Computed values

HSE06@PBE predicts that a (112̄0) slab of trigonal ClMg₂P [No. 156] (7.9 Å film) has a calculated energy gap of 2.29 eV. HSE06@PBE gives Al4SnGeSi2O14 [Cm] a calculated energy gap of 4.79 eV. DFT-PBE predicts that a (100) slab of orthorhombic As₂In₃P [No. 44] (6.4 Å film) has a calculated energy gap of 0.48 eV. Experimentally, bulk As2In3P (alloy, F-43m) has a band gap of 0.7 eV (0 K, transmission edge and photoluminescence). DFT-PBEsol predicts that AgBiBa6N2 [P-6m2] has a calculated energy gap of 0.00 eV. HSE06@PBE predicts that monoclinic AlBN₂ [No. 8] has a calculated energy gap of 3.66 eV. DFT-PBEsol predicts that monoclinic ordered Ge₁.₅Sn₀.₅SiN₄ [No. 6] has a calculated energy gap of 2.14 eV. vdW-DF-C09 gives alpha-NiS [P63/mmc] a calculated energy gap of 0.00 eV. Experiment gives it a band gap of 0.15 eV (hexagonal NiAs-type, low-temperature phase, single crystal, optical reflectivity). WC gives a (112̄0) slab of delta-tungsten mononitride [No. 187] (11.5 Å film) a calculated energy gap of 0.00 eV.